First-principles data

Zr3Ca2Ge4 (space group P41212) by DFT (r2SCAN) (remark: the magnetic order is undecided) => maximum local moment m_max 0.07 Bohr magnetons, saturation magnetisation μ_0M_s 0.02 T, modulus of the electron spin polarization P(EF) 1 %, E(lowest non-FM order) − E(FM) 0.6 meV per magnetic atom
OsMn (space group Pm-3m) by DFT (r2SCAN) => maximum local moment m_max 3.26 Bohr magnetons, saturation magnetisation μ_0M_s 1.31 T, modulus of the electron spin polarization P(EF) 81 %, E(lowest non-FM order) − E(FM) 72.5 meV per magnetic atom
Si24O50 (space group I-4m2) by DFT (r2SCAN) (remark: the magnetic order is undecided) => maximum local moment m_max 0.57 Bohr magnetons, saturation magnetisation μ_0M_s 0.02 T, E(lowest non-FM order) − E(FM) 0.0 meV per magnetic atom
MgLa12Si5 (space group Immm) by DFT (r2SCAN) (remark: the magnetic order is undecided) => maximum local moment m_max 0.10 Bohr magnetons, saturation magnetisation μ_0M_s 0.04 T, modulus of the electron spin polarization P(EF) 2 %
Ni6PdSi (space group P4/mmm) by DFT (r2SCAN) => maximum local moment m_max 0.71 Bohr magnetons, saturation magnetisation μ_0M_s 0.39 T, modulus of the electron spin polarization P(EF) 57 %, E(lowest non-FM order) − E(FM) 10 meV per magnetic atom
Ga16Ni7TeS32 (space group C2/m) by r2SCAN+rVV10 => maximum local moment m_max 1.40 Bohr magnetons, saturation magnetisation μ_0M_s 0.02 T, E(lowest non-FM order) − E(FM) -23.5 meV per magnetic atom
Gd6Al9SiO23N (space group C2) by DFT (r2SCAN) (remark: the magnetic order is undecided) => maximum local moment m_max 6.88 Bohr magnetons, saturation magnetisation μ_0M_s 0.18 T, E(lowest non-FM order) − E(FM) -1 meV per magnetic atom
SnLa4O4Cl2 (space group I4/mmm) by r2SCAN+rVV10 => maximum local moment m_max 0.35 Bohr magnetons, saturation magnetisation μ_0M_s 0.00 T, E(lowest non-FM order) − E(FM) -21 meV per magnetic atom
Au20Co18Ge3 (space group I4/mmm) by DFT (r2SCAN) (remark: the magnetic order is undecided) => maximum local moment m_max 2.09 Bohr magnetons, saturation magnetisation μ_0M_s 0.65 T, modulus of the electron spin polarization P(EF) 44 %, E(lowest non-FM order) − E(FM) 0.0 meV per magnetic atom
V7Si16 (space group F222) by DFT (r2SCAN) (remark: the magnetic order is undecided) => maximum local moment m_max 0.15 Bohr magnetons, saturation magnetisation μ_0M_s 0.02 T, modulus of the electron spin polarization P(EF) 7 %, E(lowest non-FM order) − E(FM) 1 meV per magnetic atom
Cu2AlSi4O12H (space group P1) by r2SCAN+U+rVV10 (remark: the magnetic order is undecided) => maximum local moment m_max 0.71 Bohr magnetons, saturation magnetisation μ_0M_s 0.11 T, E(lowest non-FM order) − E(FM) 0.0 meV per magnetic atom
RbMnN2 (space group Cmce) by DFT (r2SCAN) => maximum local moment m_max 1.00 Bohr magnetons, saturation magnetisation μ_0M_s 0.00 T, modulus of the electron spin polarization P(EF) 0.00 %, E(lowest non-FM order) − E(FM) -11 meV per magnetic atom
Ni4VZr (space group F-43m) by DFT (r2SCAN) (remark: the magnetic order is undecided) => maximum local moment m_max 2.19 Bohr magnetons, saturation magnetisation μ_0M_s 0.00 T, modulus of the electron spin polarization P(EF) 0.00 %, E(lowest non-FM order) − E(FM) -2 meV per magnetic atom
AcO (space group F-43m) by r2SCAN+rVV10 => maximum local moment m_max 0.06 Bohr magnetons, saturation magnetisation μ_0M_s 0.00 T
CrAgSe2 (space group R3m) by r2SCANh => maximum local moment m_max 2.99 Bohr magnetons, saturation magnetisation μ_0M_s 0.00 T, E(lowest non-FM order) − E(FM) -2 meV per magnetic atom [measured: ordered moment = 2.7 μB (for Cr, neutron diffraction), saturation moment per atom = 0.7 μB (hexagonal delafossite-type, polar R3m, single crystal, in a saturating field, pulsed-field magnetization)]
TlZn8CuNi9Te2 (space group I-4m2) by DFT (r2SCAN) (remark: the magnetic order is undecided) => maximum local moment m_max 0.19 Bohr magnetons, saturation magnetisation μ_0M_s 0.03 T, modulus of the electron spin polarization P(EF) 11 %, E(lowest non-FM order) − E(FM) -1.1 meV per magnetic atom